DFT results

PET-OMat-S (machine-learned potential) run on Ag2SnSe3 in Imm2 finished: V/N = 28.7 Å³/atom
SevenNet-l3i5 (machine-learned potential) run on NbIr in P21/m (remark: doubtful: it relaxed to a cell whose proportions differ from the given one's by over 8%) finished: V/N = 16.4 Å³/atom [experiment: NbIr (P4/mmm): volume 15.66 Å³/atom (diffraction)]
PBEsol run on monoclinic ZnCsI3 in C2/m finished: V/N = 42.4 Å³/atom
LDA run on orthorhombic Sn2La2ZnMg in Immm finished: V/N = 25.9 Å³/atom
PBEsol run on trigonal Ga2Pt2Rh in P-3m1 finished: V/N = 15.2 Å³/atom
r2SCAN run on tetragonal Bi2CaF8 in I4/mmm finished: V/N = 15.7 Å³/atom
r2SCAN run on trigonal Sn2FeBa3O9 in P-3m1 finished: V/N = 13.5 Å³/atom
PET-OMat-S+D3(BJ) (machine-learned potential) run on monoclinic ordered Al2Se2.5S0.5 in Cm finished: V/N = 22.1 Å³/atom
r2SCAN run on CuNi2AlTe4 in I-4 finished: V/N = 25.0 Å³/atom
r2SCAN run on orthorhombic AuSb in Pnma (remark: doubtful) finished: V/N = 23.1 Å³/atom
HSEsol run on tetragonal Pt3Ni5Si4 in I-42m finished: V/N = 13.0 Å³/atom
MACE-MPA-0 (machine-learned potential) run on monoclinic Cd3LiCsO4 in Cm finished: V/N = 17.0 Å³/atom
mBEEF run on Au2In3 in P63/mmc finished: V/N = 22.8 Å³/atom
r2SCAN run on tetragonal CuAuTiHf in P4mm finished: V/N = 16.7 Å³/atom
HSE06 run on orthorhombic lanthanum indate in Pnma finished: V/N = 14.0 Å³/atom [experiment: volume 13.97 Å³/atom (295 K, diffraction)]
PBEsol run on tetragonal Pd2RuHf3 in P4/mmm finished: V/N = 17.3 Å³/atom
r2SCAN run on rhombohedral ordered Sc0.4In0.6N in R3m finished: V/N = 15.1 Å³/atom
PBEsol run on orthorhombic Ni3Y2 in Cmce finished: V/N = 16.8 Å³/atom
SevenNet-l3i5 (machine-learned potential) run on tetragonal Na4H8InBO8Cl2 in P-4m2 finished: V/N = 12.2 Å³/atom
MACE-MPA-0 (machine-learned potential) run on Rb3K2LiBi2 in R-3m finished: V/N = 42.1 Å³/atom
PET-OMat-S (machine-learned potential) run on tetragonal ordered W0.625Mo0.375 in P4/mmm finished: V/N = 16.0 Å³/atom
MACE-MPA-0 (machine-learned potential) run on tetragonal In2IrO6 in P4_2/mnm finished: V/N = 12.8 Å³/atom
r2SCAN run on tetragonal NiRu2V in P4/mmm finished: V/N = 12.6 Å³/atom
r2SCAN+rVV10 run on orthorhombic CdCuCsS2 in Cmme finished: V/N = 26.3 Å³/atom